PBEsol gives GaAlS3 (R-3) an average high-frequency dielectric constant of 8.996 and a polarization-averaged long-wavelength refractive index of 2.999.
When Mg0.25Zn0.75O (alloy, wurtzite, P63mc) is measured, the band gap is 3.8 eV (film, 300 K, optical absorption). HSE06@PBE gives ordered Mg0.25Zn0.75O (Amm2) a computed bandgap of 2.99 eV.
As measured, the (110) surface of GaAs (F-43m) has an ionisation energy of 5.48 eV (single crystal, (110) face, 1x1 surface). HSE06@PBE predicts that the (110) facet of cubic GaAs (6.1 Å thick) has an IP of 5.37 eV.
PET-OMat-S+D3(BJ) (machine-learned potential) predicts that the neutral Te self-interstitial (Te(i)) in BiSbSeTe2 (P1) (30-atom supercell, referenced to the pure elements) has an E_f of 1.41 eV.
Measurements on CoPd (phase not stated) find a saturation moment per atom of 1.16 μB. LDA predicts that CoPd (R-3m) has a total magnetic moment per atom of 1.06 μB per atom.
PBEsol predicts that Tl3NbS2Se2 (Fmm2) (at a (001) biaxial strain of -2.4%, indices referred to the ordered structure's axes) has a lattice parameter along the a axis of 10.21 Å, a unit cell dimension b of 10.97 Å and a lattice parameter c of 7.845 Å.
MACE-MPA-0 (machine-learned potential) gives Sn3PbTe4 (Pm-3m) a V/N of 33.4 A^3/atom.
LDA predicts that substitutional Zn on the Al site (Zn(Al)) (next to 6 Al and 8 Ru) in Ru2Cu3Al5 intermetallic (P4/mmm) (1/20 substitution) (remark: doubtful: it includes the strain energy of another functional's geometry) has an energy of substitution of 1.55 eV.
In experiments on SiO2 (quartz, P3121), the mean surface energy is 0.78 J/m² (powder). MS2 predicts that the (0001) facet of α-quartz SiO2 (11.0 Å thick) (remark: doubtful: it includes the strain energy of another functional's geometry) has an E_surf of 2.46 J/m².
RPBE gives a two-dimensional crystal of zirconium titanium selenide (ZrTi2Se6) a frequency of the highest optical mode at Γ in the computed cell of 272.6 1/cm.
MACE-MPA-0+D3(BJ) (machine-learned potential) predicts that the (11-20) facet of indium gallium aluminum arsenide (InGaAlAs3) (P3m1) (6.3 Å thick) has an E_surf of 0.76 J/m².
GLLB-SC predicts that Y3TlZnAs2P2 (Cmm2) (remark: doubtful) has a mh* (harmonic average over directions) of 0.785 m_0.